compound  symmetry  case  theory  remark  result  expt.
PtNi₂  I4/mmm, #139  -  DFT (PBEsol)  -  DOS within ~0.2 eV of E_F 1.575 states/eV per atom; spin polarization ratio near the Fermi energy -66.60 %; largest local magnetic moment (spin contribution) 0.705 Bohr magnetons  -
ScTaO4  Cmc21  -  MACE-MPA-0 (machine-learned potential)  -  minimum optical phonon frequency ω_min at the Γ point (imaginary modes negative) 61.17 cm^-1  -
orthorhombic PtSi  -  -1% [010] uniaxial strain  DFT (PBE)  -  volume per atom 15 Å³ per atom  unstrained PtSi (Pnma): volume = 14.95 Å³/atom (diffraction)
BeLa2Sb2Te  P-6m2  at 6 GPa  r2SCAN+SOC  doubtful: the gap is so narrow that the bands may be inverted  effective mass of electrons 0.47 m_e  -